DFT results

Formula	Space group	System	measured	Method	Atomic volume [Å³ per atom]
strontium molybdate(VI)	P4/nbm	-	SrMoO4 (I41/a): volume = 14.59 Å³/atom (diffraction)	r2SCAN	14.6
Cs2CaCd2Se4	C2/m	-2% biaxial strain in the (010) plane	-	PBEsol	30.1
K2HfWO6	Fm-3m	-	-	MS-B86bl	13.2
BaSrCaFeO5	Imm2	-	-	r2SCAN	14.1
La2PdCuGe2	P-6m2	at 3 GPa	-	optPBE-vdW	22.2
GaAl2PAs2	I-4m2	+1.2% biaxial strain in the (001) plane	-	PET-OMat-S (machine-learned potential)	22.9
Sr2Ca2Mg2Sb2AsP	Cm	-	-	r2SCAN	28.7
Gd3Sc3TeO12	R3	-	-	HSE06	12.7
BaPtCd3	I4mm	-	-	LDA	24.0
dihafnium silicide	I4/mcm	-	-	AM05	18.1
LuAl	Pm-3m	-	-	GAM	21.3
LaPdP	I41md	-	-	r2SCAN+rVV10	21.0
BiSbOS2	P4/nmm	-	-	LDA	20.2
CaY2O4	Cmcm	-	-	MACE-MPA-0+D3(BJ) (machine-learned potential)	14.2
LuCuOTe	P4/nmm	-	-	r2SCAN+D3(BJ)-ATM	17.7
KYS2	P-3m1	-	KYS2 (R-3m): volume = 25.54 Å³/atom (293 K, diffraction)	PET-OMAD-S+D3(BJ) (machine-learned potential)	24.3